Calculated properties

Sn₃RbSb₃ [No. 36] by HSE06 => formation energy -0.20 eV per atom
Ge₄S₅ [No. 71] by r2SCAN+rVV10 => formation energy -0.19 eV per atom
Al₄InAgTe₈ [No. 5] by r2SCAN+rVV10 => formation energy -0.48 eV per atom
Ga₂SrO₄ [No. 11] by r2SCANh => formation energy -2.42 eV per atom
Pd5Si3 [Amm2] by r²SCAN => formation energy -0.58 eV per atom
PrN [R3m] by optB86b-vdW => formation energy -1.48 eV per atom; vs experiment: PrN (Fm-3m): formation enthalpy -321.3 kJ/mol (powder, 298 K, oxide melt solution calorimetry)
Li₄NaF₅ [No. 166] by r²SCAN => formation energy -3.12 eV per atom
Cd₃CuPd₅ [No. 107] by r²SCAN => formation energy -0.35 eV per atom
Cu2FeAlO4 [P2/c] by r2SCAN+U => formation energy -1.82 eV per atom
BiMg₃Sb [No. 160] by HSE06+D3 => formation energy -0.35 eV per atom
Na2Li4GeSbS2 [I-4m2] by vdW-DF3-opt2 => formation energy -0.83 eV per atom
SnGa₅KP₆ [No. 156] by HSE06 => formation energy -0.47 eV per atom
PdPtS3 [P-1] by r2SCAN+rVV10 => formation energy -0.26 eV per atom
Ni4Al3Ge [Im-3m] by r²SCAN => formation energy -0.52 eV per atom
AgPdMgNaSb₂ [No. 160] by r2SCAN+rVV10 => formation energy -0.39 eV per atom
ZnCdSi₂As₄ [No. 82] by r²SCAN => formation energy -0.23 eV per atom